[LDA] tetragonal AsPd5Pt (space group P4/mmm): density of states N(E) averaged over approximately EF ± 0.2 eV = 0.726 states/eV per atom
[PBEsol] cubic Bi3In4SbSn4 (space group P-43m) (remark: doubtful): density of states N(E) averaged over approximately EF ± 0.4 eV = 0.458 states/eV per atom
[r²SCAN] rhombohedral CsF6Rb2Rh (space group R-3): theoretical band-gap energy = 2.81 eV
[MACE-MPA-0 (machine-learned potential)] hexagonal Al5CuTi4 (space group P-6m2): lowest zone-center optical phonon frequency (negative if imaginary) = 61.02 cm^-1
[PBEsol+D3(BJ)] zinc-blende HgSe (space group F-43m), -0.5% uniaxial strain along [111]: strain-induced change in total energy = 0.133 meV atom⁻¹, uniaxial stress σ (positive in tension) = -0.270 GPa
[LDA] tetragonal HfInPtRh (space group I-4m2): cell volume per atom = 16.3 Å³ per atom
[r²SCAN] orthorhombic AgAuSn8 (space group C222), -2% (100) biaxial strain: cell volume per atom = 25.3 Å³ per atom
[r²SCAN] monoclinic BeMg3S2SeTe (space group Cm), ε_[010] = -1.6%, uniaxial: cell volume per atom = 23.5 Å³ per atom
[HSE06] trigonal Ge2O6Zr (space group P-31m), applied [11-20]–[0001] shear of +4.5%: theoretical band-gap energy = 5.18 eV
[r2SCAN+rVV10] orthorhombic HfMo2N2 (space group Immm), lattice fixed to that of HfTi2N2: density of states N(E) averaged over approximately EF ± 0.2 eV = 0.417 states/eV per atom
[SevenNet-l3i5 (machine-learned potential)] A15 NiV3: formation energy = -0.16 eV/atom
[PBEsol+D3(BJ)] tetragonal CdHg2Te3 (space group I-4m2) (remark: doubtful: it includes the strain energy of another functional's geometry): formation energy = -0.09 eV/atom
[HSE06] Mg2Zn2TeS3 (space group Cm): formation energy = -1.10 eV/atom
[PBEsol] monoclinic BiS3Sc (space group P21/m): polycrystalline shear wave velocity = 1.891 km s⁻¹, Debye temperature derived from elastic moduli = 215.6 K
[r²SCAN] orthorhombic Bi5Hf4SbSn2 (space group Fmm2): mean interatomic distance between bismuth and its 5 nearest neighbouring atoms = 3.063 Å
[GAM] trigonal CHfZr (space group P3m1): density of states N(E) averaged over approximately EF ± 0.2 eV = 0.643 states/eV per atom, mean Fermi speed = 3.203 10⁵ m/s, shear modulus (VRH average) = 61.51 GPa, polycrystalline Young's modulus (Hill) = 160.6 GPa, elastic modulus C11 = 303.7 GPa, elastic modulus C12 = 62.66 GPa
[PET-OMAD-S (machine-learned potential)] orthorhombic C2Si5Sn (space group Amm2): shear modulus (VRH average) = 39.68 GPa, polycrystalline Young's modulus (Hill) = 105.7 GPa, Poisson's ratio (Hill) = 0.331, Vickers hardness HV from an empirical formula = 5.992 GPa, longitudinal sound speed in the polycrystalline material = 6.499 km s⁻¹, polycrystalline shear wave velocity = 3.264 km s⁻¹
[PBEsol] trigonal Br6CsHgY (space group P312), P = 1 GPa: average ε∞ = 3.679, polarization-averaged long-wavelength refractive index = 1.918, double refraction (ne − no) = -0.144
[LDA (VWN)] hexagonal AlHf4N2Zn (space group P-6m2): density of states N(E) averaged over approximately EF ± 0.2 eV = 0.304 states/eV per atom
[r2SCAN-L] cubic CaCd2In (space group Fm-3m): formation energy = -0.26 eV/atom
[PET-MAD-S 1.6 (machine-learned potential)] InAlAsBi (space group P2221) (remark: without LO-TO splitting): highest phonon wavenumber at q = 0 (without LO–TO splitting) = 324 cm^-1
[r2SCAN+SOC] trigonal C4HfMoSi2 (space group P3m1), -2% (0001) biaxial strain (remark: doubtful: the average over energy may be far from the value at the Fermi level itself, and can even change the other way): density of states N(E) averaged over approximately EF ± 0.2 eV = 0.390 states/eV per atom
[MACE-MPA-0 (machine-learned potential)] rhombohedral FeZn3Zr2 (space group R-3m): shear modulus (VRH average) = 49.59 GPa, polycrystalline Young's modulus (Hill) = 129.0 GPa, elastic modulus C11 = 168.1 GPa, elastic modulus C12 = 93.05 GPa, elastic modulus C13 = 68.83 GPa, elastic modulus C33 = 175.9 GPa
[TASK] cubic BrNaO6Ra2 (space group Fm-3m): theoretical band-gap energy = 2.30 eV
[rSCAN] rhombohedral Pd3Se2 (space group R32), P = 7.5 GPa: density of states N(E) averaged over approximately EF ± 0.2 eV = 0.339 states/eV per atom
[r²SCAN] rhombohedral lutetium(III) oxide (space group R-3): lowest zone-center optical phonon frequency (negative if imaginary) = 100.6 cm^-1, κl,avg (300 K) = 10.79 W m-1 K-1, lattice thermal conductivity perpendicular to the c axis at 300 K = 12.42 W m-1 K-1, lattice contribution to the c-axis thermal conductivity at 300 K = 7.535 W m-1 K-1, κl,avg (300 K, no isotope scattering) = 10.79 W m-1 K-1; vs lab value: Lu2O3 (Ia-3): thermal conductivity = 12.5 W/(m K) (295 K), thermal conductivity = 12.2 W/(m K) (295 K); Lu2O3 (bixbyite, Ia-3): thermal conductivity = 12.6 W/(m K)
[HSE06] trigonal AlAs3Ga3Sb (space group P3m1): lowest zone-center optical phonon frequency (negative if imaginary) = 45.19 cm^-1
[MACE-MPA-0+D3(BJ) (machine-learned potential)] orthorhombic CdInO4Sc (space group Imma): cell volume per atom = 13.7 Å³ per atom
[rSCAN] tetragonal Cu2PbS4Zn (space group I-42m): density of states N(E) averaged over approximately EF ± 0.2 eV = 0.261 states/eV per atom
[LDA] monoclinic Cu2OSe (space group Cc): density of states N(E) averaged over approximately EF ± 0.2 eV = 0.840 states/eV per atom
[r2SCAN+SOC] orthorhombic NbRuTaV (space group Imma): density of states N(E) averaged over approximately EF ± 0.4 eV = 0.603 states/eV per atom, mixing energy relative to Ta2NbRu and V2NbRu in the P4/mmm structure = 42.86 meV atom⁻¹
[MACE-MPA-0 (machine-learned potential)] K2NiF4-type C2S, applied [001]–[100] shear of +4.5%: strain-induced change in total energy = 7.734 meV atom⁻¹, τ = 4.974 GPa